First-principles data

[DFT (PBEsol)] KTlBr2(11-20) surface (P-3m1, #164), t_film = 9.0 Å: mean distance to the nearest neighbour = 3.134 Å, distance between the film's outermost nuclei = 6.634 Å, shortest distance between two atoms = 3.088 Å
[DFT-LDA] hafnium titanate (HfTiO4) (I-4m2, #119), (100) slab, t_film = 7.8 Å: calculated band gap = 2.90 eV [measured: HfTiO4 (orthorhombic, Pbcn): optical gap 3.42 eV (film, annealed, indirect allowed transition, XPS Hf:Ti 0.38:0.62, optical absorption)]
[r²SCAN+rVV10] titanium monosilicide (TiSi) (Cmmm, #65), (100) slab, t_film = 9.0 Å: work function = 3.95 eV
[r2SCAN meta-GGA] Al2Cu(10-10) surface (P-3m1, #164), t_film = 12.3 Å (remark: doubtful: it includes the strain energy of another functional's geometry): surface energy = 1.21 J/m²
[DFT (PBE)] WC-type niobium nitride, P dopant on a N site, 1-in-27 doping, with -0.5% equibiaxial strain parallel to (0001): lattice constant a = 2.945 Å, lattice constant c = 2.912 Å, mean distance from the doped site to its 6 nearest neighbours = 2.344 Å, change in volume per atom = 0.806 %
[PET-OMat-S (machine-learned potential)] GeSi4C4Sn (R3m): shear modulus (Hill average) = 83.73 GPa, Young's modulus (Hill average) = 209.8 GPa, elastic constant C11 = 244.8 GPa, elastic constant C12 = 60.68 GPa, elastic constant C13 = 91.51 GPa, elastic constant C33 = 314.9 GPa
[rSCAN] HfTiVN3 (P-3m1, #164), Zr dopant on a Ti site, 25% Zr doping: density of states within about 0.4 eV of the Fermi level = 0.515 states/eV per atom
[PET-OMAD-S (machine-learned potential)] SnSi2CGe2(100) surface (I-4m2, #119), t_film = 7.3 Å: surface energy = 0.58 J/m²
[DFT (PBEsol)] Ga3AlPAs3(11-20) surface (R3m, #160), t_film = 6.0 Å: calculated band gap = 0.20 eV
[DFT (PBE)] BaTe3 (P-421m), (100) surface, 15.8 Å film: electron affinity = 3.29 eV
[r2SCAN meta-GGA] wurtzite indium nitride(10-10) surface (P63mc, #186), t_film = 12.3 Å: electron affinity = 4.87 eV [measured: InN (P63mc): electron affinity 5.8 eV]
[PET-OMat-S (machine-learned potential)] Ge2TeSSe2, neutral Te on the S site in a sheet, 36-atom cell, μi = μi(pure element): defect formation energy = 0.20 eV
[DFT (PBE)] BaPb2Zn3O6 (C2, #5) (remark: doubtful): hole mass (harmonic mean over directions) = 3.047 m_e
[DFT (PBEsol)] Mn2NiSi(100) surface (I-4m2, #119), t_film = 3.6 Å: density of states within about 0.2 eV of the Fermi level = 1.211 states/eV per atom, spin polarisation near the Fermi level = -58.47 %, largest spin moment on one atom = 3.560 μB
[r2SCAN meta-GGA] Al5P3Sb2 (I-4m2), (100) surface, 8.1 Å film: calculated band gap = 0.85 eV
[r²SCAN+D3(BJ)] In2GaAs3 (P3m1), (11-20) surface, 6.4 Å film: electron affinity = 4.46 eV
[MACE-MPA-0 (machine-learned potential)] TaW2Mo2C5 (P3m1, #156), neutral vacant W site (site 1 of 2), 40-atom cell, μi = μi(pure element): defect formation energy = 4.50 eV
[DFT (PBE)] β-germanium nitride (P63/m, #176): lattice constant a = 8.156 Å, lattice constant c = 3.124 Å [measured: a = 8.038, c = 3.074 Å (powder)]
[SCAN] HfWO4 (Pc): density of states within about 0.4 eV of the Fermi level = 0.325 states/eV per atom
[r2SCAN meta-GGA] MgBe4SSe4 (Imm2), P substituting for S, 1 in 5: net spin moment of the cell = 1 μB, largest spin moment on one atom = 0.268 μB
[DFT (PBEsol)] Sr2ZrTiO6(100) surface (I4/m, #87), t_film = 5.6 Å: surface energy = 1.00 J/m²
[r²SCAN+rVV10] ZrSe3 (P21/m), sheet, 1 layer (remark: doubtful: it includes the strain energy of another functional's geometry): energy of formation = -1.19 eV per atom
[MACE-MPA-0 (machine-learned potential)] YSc2AlN4 (P2/m, #10), Zr dopant on an Y site, 1-in-4 replacement: substitution energy = -0.86 eV
[DFT (PBE)] CoCu(100) surface (C2/m, #12), t_film = 16.4 Å: surface energy = 1.71 J/m²
[DFT (PBEsol)] indium arsenide (InAs), slab cut parallel to the (110) plane, ≈9 Å thick, As → P substitution at the outermost As sites: ionization potential = 5.12 eV
[DFT (PBE)] PdTeSe (P3m1, #156): lattice constant a = 3.957 Å, lattice constant c = 5.002 Å
[DFT (PBE)] B33 ZrNi(001) surface (Cmcm, #63), t_film = 8.1 Å: mean distance to the nearest neighbour = 2.574 Å, distance between the film's outermost nuclei = 5.948 Å, shortest distance between two atoms = 2.564 Å
[rSCAN] Cs3KF4 (Pm-3m, #221) (remark: doubtful: it includes the strain energy of another functional's geometry): energy of formation = -2.80 eV per atom
[r2SCAN meta-GGA] PtNiGeSi (Pmn21), (100) surface, 3.5 Å film: density of states within about 0.2 eV of the Fermi level = 0.622 states/eV per atom
[EAM (force field)] Pt4Ag4MgPb3 (Pmm2, #25) (remark: doubtful: it relaxed to a cell whose proportions differ from the given one's by over 8%): elastic Debye temperature = 169.4 K
[DFT (PBE)] Ni3Sn2Sb2(001) surface (C2/m, #12), t_film = 15.1 Å: density of states within about 0.2 eV of the Fermi level = 0.443 states/eV per atom
[DFT (PBEsol)] YAl2InN4 (P2/m, #10): hole mass (harmonic mean over directions) = 0.547 m_e